DFT results

vdW-DF2 run on CO2 [Pbcn] finished: cell volume per atom = 13.8 Å³/atom; vs lab value: CO2 (Pa-3): volume 14.82 Å³/atom (150 K, diffraction)
PET-OMat-S (machine-learned potential) run on CaZr₄N₅ [I4/m, no. 87] finished: cell volume per atom = 12.5 Å³/atom
LDA run on Ca6SnSiNF [F-43m] finished: cell volume per atom = 21.0 Å³/atom
LAK run on LaHgPb [P63mc] finished: cell volume per atom = 32.0 Å³/atom
r2SCAN run on RuH₃ [Pm-3m, no. 221] finished: cell volume per atom = 5.5 Å³/atom
SevenNet-0 (machine-learned potential) run on BaSrS2O8 [P-3m1] finished: cell volume per atom = 17.5 Å³/atom
MACE-MPA-0 (machine-learned potential) run on MoFe₂Pt₃ [P4/mmm, no. 123], biaxially strained by -1.6% in the (001) plane finished: cell volume per atom = 14.3 Å³/atom
r²SCAN+D3(BJ) run on Hf2SnS2Se4 [P3m1], at 3 GPa finished: cell volume per atom = 22.7 Å³/atom
PBEsol run on Y₅NiSe₄ [I4/m, no. 87] finished: cell volume per atom = 22.8 Å³/atom
SevenNet-0 (machine-learned potential) run on FeCo2Sn [P4/mmm] (remark: doubtful: it relaxed to a cell whose proportions differ from the given one's by over 8%) finished: cell volume per atom = 13.3 Å³/atom
MACE-MPA-0 (machine-learned potential) run on TaNi₄Al₅ [P4/mmm, no. 123], biaxially strained by +1.5% in the (001) plane finished: cell volume per atom = 13.0 Å³/atom
rigid-ion Morse (force field) run on CaTiGe₂O₇ [C2, no. 5], biaxially strained by +1% in the (001) plane finished: cell volume per atom = 12.8 Å³/atom
rVV10 run on TiSHCl [R3m, no. 160] finished: cell volume per atom = 15.0 Å³/atom
PET-OMat-S (machine-learned potential) run on Al4As3Sb [R3m], +2% uniaxial strain along [0001] finished: cell volume per atom = 25.4 Å³/atom
HSE06 run on As₃N₅ [C2/c, no. 15] finished: cell volume per atom = 15.2 Å³/atom
LDA run on Ge [Ia-3] finished: cell volume per atom = 20.3 Å³/atom; vs lab value: Ge (Fd-3m): volume 22.64 Å³/atom (298 K, diffraction)